{"compound": "NaAg₃Cl₃Br", "space_group": "P4/mmm, #123", "method": "r²SCAN", "volume [Å³/atom]": 22.3}
{"compound": "nickel carbodiimide", "space_group": "R-3m, #166", "method": "HSE06", "volume [Å³/atom]": 10.1, "lab value": "NiCN2 (P63/mmc): volume 9.98 Å³/atom (293 K, diffraction)"}
{"compound": "lanthanum dicarbide", "space_group": "Fmmm, #69", "method": "HISS+SOC", "volume [Å³/atom]": 17.0, "lab value": "LaC2 (I4/mmm): volume 16.95 Å³/atom (diffraction)"}
{"compound": "Ta₄NbMoC₃", "space_group": "P3m1, #156", "method": "MACE-MPA-0 (machine-learned potential)", "volume [Å³/atom]": 13.6}
{"compound": "ordered Ge₀.₁₂₅Si₀.₈₇₅", "space_group": "P-43m, #215", "system": "-1.2% [111] uniaxial strain", "method": "r²SCAN", "volume [Å³/atom]": 20.2}
{"compound": "Zr₂TiSn", "space_group": "P4/mmm, #123", "method": "PBEsol", "volume [Å³/atom]": 20.1}
{"compound": "CSi₃", "space_group": "P-4m2, #115", "method": "PET-OMAD-S (machine-learned potential)", "volume [Å³/atom]": 14.6}
{"compound": "MgHg₂Se₃", "space_group": "Cmc2₁, #36", "method": "r²SCAN", "volume [Å³/atom]": 28.4}